First-principles data

- BiNb2Ge2Sb [P4mm], -1.6% biaxial strain in the (100) plane: DFT-PBEsol cell volume per atom 18.9 Å³ per atom
- ZnFe11O16 [P-4m2, No. 115]: DFT-r2SCAN largest local magnetic moment (spin contribution) 4.120 μ_B
- MoNbTa2Se8 [P3m1, No. 156]: PBE+D3(BJ) E_f -0.78 eV atom⁻¹
- SnGeSi2O8 [Cmm2, No. 35]: DFT-PBEsol cell parameter a 6.139 Å, b-axis lattice constant 6.275 Å, cell length c 5.773 Å, density ρ 5.607 g/cm³, average nearest-neighbour interatomic distance 1.819 Å, shortest bond length from Sn to its first coordination sphere 2.017 Å
- MnVTa2 [P2/m, No. 10], +2% biaxial strain in the (001) plane, other dimensions held: DFT (LDA) DOS within ~0.2 eV of E_F 0.950 states/eV per atom, Fermi velocity averaged over the Fermi surface 3.904 10⁵ m/s, energy difference ΔE with respect to the unstrained lattice 16.88 meV atom⁻¹, average in-plane stress (tensile positive) 9.244 GPa
- SnSi7 [P-43m], +1% biaxial strain in the (001) plane: DFT-PBE density ρ 2.920 g/cm³, average nearest-neighbour interatomic distance 2.424 Å, shortest bond length from Sn to its first coordination sphere 2.556 Å, maximum first-shell bond length around tin 2.556 Å, lattice strain perpendicular to the (001) planes -0.771 %
- indium monoselenide (InSe) [Pnnm, No. 58], started as P21/c: DFT-r2SCAN (remark: doubtful) calculated bandgap energy 0.68 eV [measured: InSe (γ, R3m): band gap 1.29 eV]
- delta′-dititanium nitride [I4_1/amd, No. 141]: DFT-PBE DOS within ~0.2 eV of E_F 0.427 states/eV per atom
- TiSi2O6 [C222]: DFT-r2SCAN calculated bandgap energy 4.61 eV
- Ti2SrPbO6 [P4mm, No. 99], -1.5% uniaxial strain along [110]: PET-OMAD-S+D3(BJ) (machine-learned potential) cell volume per atom 11.7 Å³ per atom
- AuNa3Cl4 [I4/mmm, No. 139]: DFT-PBE (remark: doubtful: the gap is so narrow that the bands may be inverted) CBM effective mass 0.47 m_0
- ScTaC2 [P4/mmm]: PET-OMAD-S (machine-learned potential) cell volume per atom 11.3 Å³ per atom
- HgSbO2 [R-3m, No. 166]: SevenNet-0 (machine-learned potential) (remark: doubtful: it relaxed to a cell whose proportions differ from the given one's by over 8%) elastic stiffness constant C44 0.45 GPa, Voigt-Reuss-Hill Poisson ratio ν_VRH 0.262
- Mg4Cd3S4Se3 [R3m, No. 160]: DFT-PBEsol cell volume per atom 25.0 Å³ per atom
- BaHgO2 [R-3m]: r2SCAN+rVV10 cell volume per atom 23.4 Å³ per atom [measured: BaHgO2 (P6322): volume 20.59 Å³/atom (diffraction)]
- NbVS4 [P-6m2, No. 187]: PBE+D3(BJ) cell volume per atom 17.6 Å³ per atom
- Pb2SnS3 [Immm]: DFT-r2SCAN lowest zone-center optical phonon frequency (negative if imaginary) -109.6 cm^-1
- strontium cerate (SrCeO3) [P3m1, No. 156], -2% biaxial strain in the (0001) plane: PBEsol+U (remark: doubtful) hole effective mass m_h* harmonically averaged over directions 4.299 m_0
- NbTaCN [Pmm2, No. 25]: DFT-r2SCAN (remark: doubtful: it includes the strain energy of another functional's geometry) relative energy vs. the Cm ordering with 75% heteroatomic pairs -3.333 meV atom⁻¹
- CoRu5NbTa [Immm, No. 71]: DFT-PBE (remark: without LO-TO splitting) highest phonon wavenumber at q = 0 (without LO–TO splitting) 240 cm^-1
- Cu7AgO4 [C2/m, No. 12]: DFT-PBEsol shortest bond length from O to its first coordination sphere 1.814 Å, maximum first-shell bond length around oxygen 1.848 Å
- VSbO5 [Amm2, No. 38]: DFT (LDA) b-axis lattice constant 3.750 Å, cell length c 12.48 Å, density ρ 4.933 g/cm³, average nearest-neighbour interatomic distance 1.811 Å, maximum first-shell bond length around antimony 2.049 Å
- SnSSe [P6_3mc, No. 186]: PBE+D3(BJ) (remark: without LO-TO splitting) highest phonon wavenumber at q = 0 (without LO–TO splitting) 318 cm^-1
- CaH4ZnO4, nanosheet: HSE06@PBE electron affinity χ 1.27 eV